FeZn13 [C2/m], -0.8% biaxial strain in the (001) plane / GGA-PBE / calculated band gap: 0.00 eV
fcc cobalt / LDA / volume: 10.1 Å³ per atom; vs experimental value: volume 11.13 Å³/atom (diffraction)
In4Ga2P3As3 [Cm] / r²SCAN / volume: 25.1 Å³ per atom
hydrogen [I4/mmm, No. 139], +1.2% uniaxial strain parallel to [001] / PET-MAD-S 1.6+D3(BJ) (machine-learned potential) / energy relative to the unstrained cell: 0.074 meV/atom / uniaxial stress, positive in tension: 0.073 GPa
LaNiIn2 [Cmcm, No. 63] / GGA-PBE / formation energy: -0.42 eV per atom
V4Sn2O9F2 [C2/m] / PBE+U / lattice constant a: 14.49 Å / lattice constant b: 3.912 Å / lattice constant c: 10.26 Å / β of the conventional cell: 132.2 °
KScBr4 [Cmmm, No. 65], under +3% shear between [001] and [100] / LDA (remark: doubtful) / electron effective mass: 1.42 electron masses
Zn6SeS2Te3 [P31m, No. 157], biaxial ε∥ = -0.8%, (0001) plane / Stillinger-Weber (force field) (remark: without LO-TO splitting) / highest zone-center phonon: 418 cm⁻¹
SnMoS4 [P21/m, No. 11] / PBE+D3(BJ) / volume: 19.9 Å³ per atom
MgZnSi2N4 [P21, No. 4], biaxial ε∥ = +1.5%, (001) plane / GGA-PBEsol / volume: 10.7 Å³ per atom
TaMoC2 [P4/mmm, No. 123] / WC+SOC / density of states within about 0.2 eV of the Fermi level: 0.449 states/eV per atom / mean Fermi velocity: 6.974 10⁵ m/s
PbSi4CGe4 [R3m], at 2 GPa / rev-vdW-DF2 / change in volume: -3.423 %
InSe, sheet / GGA-PBE / mean in-plane Young's modulus of the sheet: 45.91 N/m
LaFeGa2O6 [I-42m, No. 121] / GGA-PBE / hole mass (harmonic mean over directions): 1.002 m_e / largest spin moment on one atom: 4.113 μB
Ba8As4OH2 [I4/mmm, No. 139], +0.5% uniaxial strain parallel to [001] / GGA-PBEsol / lattice constant a: 5.006 Å / lattice constant c: 35.68 Å / density: 5.260 g/cm³ / mean distance to the nearest neighbour: 2.807 Å / shortest distance from Ba to its first shell of neighbours: 2.503 Å / longest distance from Ba to its first shell of neighbours: 3.972 Å
Ag2TaNbO6 [R3, No. 146], biaxial ε∥ = -1%, (0001) plane / GGA-PBE / volume: 12.4 Å³ per atom
wurtzite SiGe [P63mc], +2.4% biaxial strain in the (10-10) plane / PBE0 / calculated band gap: 1.34 eV; vs experimental value: Si0.5Ge0.5 (alloy, amorphous): optical gap 1.43 eV (film, hydrogenated a-Si,Ge:H, about 50 at.% Ge, magnetron sputtered, Tauc plot)
MnZn [Pm-3m, No. 221], biaxial ε∥ = +1%, (110) plane / GGA-PBE / magnetic moment: 1.40 μB per atom
Na2MnN2 [P-3m1, No. 164] / SevenNet-l3i5 (machine-learned potential) / formation energy: -0.07 eV per atom
Cs2PdF6 [Fm-3m, No. 225] / HSE06@PBE / calculated band gap: 4.45 eV
Hf2NbTiO8 [P-42m, No. 111] / r²SCAN+rVV10 (remark: doubtful: the run may have ended in a false, metastable or unconverged electronic or spin state) / density of states within about 0.4 eV of the Fermi level: 0.327 states/eV per atom / largest spin moment on one atom: 0.000 μB
Sb4As3I3 [C2/m], +2% biaxial strain in the (001) plane / r²SCAN+rVV10 / calculated band gap: 0.00 eV
chalcopyrite copper indium diselenide [I-42d, No. 122], -1% uniaxial strain parallel to [001] / r²SCAN / volume: 24.5 Å³ per atom; vs experimental value: unstrained CuInSe2 (I-42d): volume 24.30 Å³/atom (293 K, diffraction)
4H-silicon carbide, +1% uniaxial strain parallel to [0001] / r²SCAN (remark: without LO-TO splitting) / highest zone-center phonon: 913 cm⁻¹; vs experimental value: unstrained SiC (3C (zinc blende), F-43m): highest zone-centre phonon 797.5 cm⁻¹ (292 K, FTIR reflectance)
BaSrZr2O6 [Pmm2, No. 25], biaxial ε∥ = +1.5%, (001) plane / r²SCAN (remark: doubtful) / hole mass (harmonic mean over directions): 1.317 m_e
cubic calcium fluoride / PET-OMat-S (machine-learned potential) / volume: 14.0 Å³ per atom; vs experimental value: volume 13.50 Å³/atom (100 K, diffraction)
InGaS3 [C2/m, No. 12], biaxial ε∥ = +1%, (001) plane / PET-OMAD-S (machine-learned potential) / volume: 21.8 Å³ per atom
α-cristobalite silica, P = 6 GPa / PBE+D3(BJ)-ATM / calculated band gap: 5.87 eV; vs experimental value: SiO2 (phase not stated) at ambient pressure: band gap 9.0 eV (300 K)
Ni4AgCuSn2 [R-3m, No. 166] / GGA-PBE / formation energy: -0.09 eV per atom
Sc4O3S3 [P2/m, No. 10] / LDA (remark: doubtful: the gap is so narrow that the bands may be crossed or inverted) / calculated smallest direct gap: 0.135 eV
In3GaSe4 [P3m1, No. 156], biaxial ε∥ = +2%, (0001) plane / PET-OMAD-S+D3(BJ) (machine-learned potential) / volume: 27.0 Å³ per atom
fluorite cadmium fluoride / LDA / lowest optical phonon at the zone centre (negative if imaginary): 244.3 cm⁻¹ / mean electronic relative permittivity: 2.929 / long-wavelength refractive index (mean over directions): 1.711 / birefringence (extraordinary less ordinary index): 0.000; vs experimental value: electronic permittivity 2.4 (fluorite, 80 K), refractive index 1.56 (at 589 nm, 298 K)